## CoNiAl$_{12}$ in P$\bar{1}$, ε_[001] = +2.4%, uniaxial
r2SCAN meta-GGA results
unit cell dimension a: 5.327 Å
unit-cell edge length b: 5.445 Å
c: 8.316 Å
density: 3.453 g/cc
avg. NN distance r$_{NN}$: 2.525 Å
shortest Al nearest-neighbour distance: 2.439 Å

## CaIn$_{2}$SiO$_{6}$ in Cc, ε$_{biax}$ = -3.6% in the (001) plane
EV93 results
electron band mass: 0.38 mₑ

## CH$_{7}$N$_{7}$O$_{4}$ in Pc, ε$_{biax}$ = +3.6% in the (001) plane
PET-OMAD-S+D3(BJ) (machine-learned potential) results
volume: 9.2 A^3/atom
expt.: unstrained CH7N7O4 (Pc): volume 9.59 Å³/atom (293 K, diffraction)

## C$_{3}$H$_{6}$N$_{8}$O in P2$_{1}$/c, at p = 4 GPa
HSE06+D3(BJ) results
computed energy band gap: 4.03 eV